Calculated properties

Calculations on Cu2AlSb (space group Pmn2_1) with DFT-LDA yield a DOS within ~0.2 eV of EF of 0.330 states/eV per atom.

With DFT (PBEsol), we obtain for TaNbC2 (space group C2/m) a DOS within ~0.4 eV of EF of 0.339 states/eV per atom.

With DFT (PBEsol), we obtain for BaS2 (barium disulfide) (space group C2/c) ((001) biaxial strain, ε = +2%) a strain energy of 3.492 meV/atom and an average of the two in-plane principal stresses (tension taken as positive) of 1.014 GPa.

With PBE+D3(BJ), we obtain for ZrSSe (space group P3m1) a cell parameter a of 3.687 Å, a c of 5.884 Å, a theoretical density of 4.847 g/cm^3 and a mean nearest-neighbour (NN) spacing of 2.598 Å.

With DFT (PBE), we obtain for LiCrO2 (lithium chromium oxide) (space group C2/m) an atomic volume of 8.8 Å³/atom. As measured, LiCrO2 (R-3m) has a volume of 8.76 Å³/atom (diffraction).

With PBE+U, we obtain for Ca3LuNiO6 (space group R-3c) a net magnetization of 0.09 μ_B/atom.

With PET-OMAD-S (machine-learned potential), we obtain for SiZrN2 (space group P4/mmm) (remark: without LO-TO splitting) a top zone-centre optical mode of 564 1/cm.

With LAK, we obtain for NiAg3 (space group P4/mmm) (remark: doubtful) a DOS within ~0.2 eV of EF of 0.485 states/eV per atom.

With DFT (PBEsol), we obtain for BaSrZr2O6 (space group Pmm2) (remark: doubtful) an orientationally averaged effective hole mass (harmonic average) of 1.317 m_e.

Calculations on SnSi5C4Ge2 (space group P3m1) ((10-10) biaxial strain, ε = +0.5%) with DFT (PBE) yield a DOS within ~0.4 eV of EF of 0.163 states/eV per atom, a strain energy of 0.636 meV/atom and an average of the two in-plane principal stresses (tension taken as positive) of 1.401 GPa.

With EAM (force field), we obtain for AlCu (space group P4/mmm) (-1.5% uniaxial strain along [110]) (remark: doubtful: it relaxed to a cell whose proportions differ from the given one's by over 8%) a lowest Γ-point phonon frequency excluding acoustic modes (imaginary reported as negative) of 249.7 1/cm.

With DFT (PBE), we obtain for RbAuC2N2 (space group R-3) ((0001) biaxial strain, ε = +1.6%) a cell parameter a of 8.146 Å, a c of 26.16 Å, a theoretical density of 3.326 g/cm^3, a mean nearest-neighbour (NN) spacing of 1.625 Å, a shortest Rb nearest-neighbour distance of 3.067 Å and a maximum distance from Rb to its first-shell neighbors of 3.134 Å.

Calculations on Zr2TaNb2N5 (space group R3m) (-1.5% biaxial strain in the (0001) plane) with PET-MAD-S 1.6 (machine-learned potential) yield an atomic volume of 11.2 Å³/atom.

With r2SCAN meta-GGA, we obtain for Sr4SeS3 (space group Pm-3m) (remark: doubtful: it includes the strain energy of another functional's geometry) an E_f of -2.44 eV per atom.

With PET-OMAD-S (machine-learned potential), we obtain for ScTe (space group F-43m) an atomic volume of 33.1 Å³/atom. In the lab, ScTe (P63/mmc) shows a volume of 24.71 Å³/atom (293 K, diffraction).

With DFT (PBEsol), we obtain for Al6N5P (space group P3m1) (biaxially strained by +2% in the (0001) plane, cell otherwise fixed) a DOS within ~0.4 eV of EF of 0.054 states/eV per atom, a strain energy of 10.81 meV/atom and an average of the two in-plane principal stresses (tension taken as positive) of 7.061 GPa.

Calculations on GeSi3 (space group Imm2) (+1.5% biaxial strain in the (010) plane) with DFT (PBEsol) yield a cell parameter a of 3.932 Å, a unit-cell parameter b of 12.72 Å, a c of 6.801 Å, a theoretical density of 3.063 g/cm^3, a mean nearest-neighbour (NN) spacing of 2.383 Å and a shortest Ge nearest-neighbour distance of 2.412 Å.

Calculations on cuprite (cuprous oxide) with DFT-LDA (remark: without LO-TO splitting) yield a top zone-centre optical mode of 685 1/cm. Experiment gives Cu2O (Pn-3m) a highest zone-centre phonon of 605 cm⁻¹ (cuprite, single crystal, infrared reflectance with Kramers-Kronig transformation).

Calculations on a two-dimensional structure of Re2SeS3 with RPBE (remark: doubtful) yield a workfunction of 4.26 eV.

With GLLB-SC, we obtain for BaSrTi2O6 (BST50) (space group P4/mmm) ((110) biaxial strain, ε = -0.5%) (remark: doubtful) an orientationally averaged effective hole mass (harmonic average) of 1.295 m_e.

Calculations on cubic strontium fluoride with DFT (PBE) yield a computed smallest valence-to-conduction band gap at the same k-point of 6.943 eV.

Calculations on a two-dimensional structure of InGaSe2 (uniaxial strain of -0.8% in the sheet plane, transverse to the shortest primitive vector) with SCAN (remark: doubtful) yield a conduction band minimum below the vacuum level of 4.31 eV.

Calculations on Ge (space group Im-3m) (at 0.5 GPa) with SCAN yield a computed Eg of 0.00 eV.

Calculations on TlBiBr4 (space group Cmmm) with DFT (PBE) yield an orientationally averaged effective hole mass (harmonic average) of 0.513 m_e.